{"compound": "WNbMo2", "space_group": "Imm2, orthorhombic", "method": "PBEsol", "crystallographic density Dx [g/cc]": 12.24, "average nearest-neighbor distance ⟨dNN⟩ [Å]": 2.730, "cell length a [Å]": 3.164, "lattice constant b [Å]": 4.474, "cell length c [Å]": 8.987, "average W-site bond length (14 nearest neighbors) [Å]": 2.926}
{"compound": "SnSiP2", "space_group": "P3m1, trigonal", "method": "PET-OMat-S (machine-learned potential)", "lowest zone-center optical phonon frequency (negative if imaginary) [cm-1]": 63.96}
{"compound": "Mo2SeTe3", "space_group": "P-3m1, trigonal", "system": "ordering with P-3m1 symmetry, 20% of pairs unlike", "method": "HSE06@PBE", "theoretical energy band gap [eV]": 0.89}
{"compound": "PdNiGe2", "space_group": "Pmn2_1, orthorhombic", "system": "under uniaxial strain of +2% in the [001] direction", "method": "PBE", "average DOS within approximately ±0.2 eV of the Fermi level [states/eV per atom]": 0.324}
{"compound": "Dy3Ni2Si3", "space_group": "Cmcm", "method": "PBE", "cell length a [Å]": 4.147, "lattice constant b [Å]": 10.13, "cell length c [Å]": 13.86}
{"compound": "Hf3NbO8", "space_group": "P-4m2", "method": "LDA", "formation enthalpy [eV/atom]": -3.68}
{"compound": "PtTi3Si4", "space_group": "Amm2", "method": "MACE-MPA-0 (machine-learned potential)", "bulk modulus B [GPa]": 124}
{"compound": "calcium ruthenium trioxide (CaRuO3)", "space_group": "I4/mcm, tetragonal", "method": "SevenNet-l3i5 (machine-learned potential)", "volume per atom [A^3/atom]": 11.8, "experimental value": "CaRuO3 (Pnma): volume 11.29 Å³/atom (diffraction)"}
{"compound": "ScGe2SbTe5", "space_group": "P3m1, trigonal", "method": "HSE06", "theoretical direct gap Eg,dir [eV]": 0.665}
{"compound": "LuAlP2", "space_group": "P3m1, trigonal", "method": "PBE", "mh* (harmonic average over directions) [m₀]": 1.539}
{"compound": "lanthanum zirconium oxide pyrochlore", "system": "under uniaxial strain of +0.5% in the [111] direction", "method": "PBEsol", "volume per atom [A^3/atom]": 14.1, "experimental value": "unstrained La2Zr2O7 (Fd-3m): volume 14.35 Å³/atom (diffraction)"}
{"compound": "3R-MoSSe", "system": "under uniaxial strain of +1% in the [11-20] direction", "method": "GFN1-xTB (tight binding)", "theoretical direct gap Eg,dir [eV]": 1.280}
{"compound": "CoCu", "space_group": "Cmmm, orthorhombic", "method": "SevenNet-l3i5 (machine-learned potential)", "G_VRH [GPa]": 64.27, "Young's modulus E in the Hill approximation [GPa]": 174.4, "νH": 0.357, "longitudinal sound velocity vl (polycrystalline) [km s⁻¹]": 5.675, "transverse elastic wave velocity in the polycrystal [km s⁻¹]": 2.678, "Debye temperature ΘD from the average sound velocity [K]": 399.3}
{"compound": "PtNi3Si4", "space_group": "Pmc2_1, orthorhombic", "method": "PBEsol", "remark": "doubtful: it includes the strain energy of another functional's geometry", "formation enthalpy [eV/atom]": -0.59}
{"compound": "MoSeTe", "system": "2D sheet", "method": "LDA", "theoretical direct gap Eg,dir [eV]": 1.456}
{"compound": "SiSn", "space_group": "R-3m, rhombohedral", "system": "under biaxial strain of +2% in the (11-20) plane, other dimensions fixed", "method": "PBEsol", "lowest zone-center optical phonon frequency (negative if imaginary) [cm-1]": 54.24}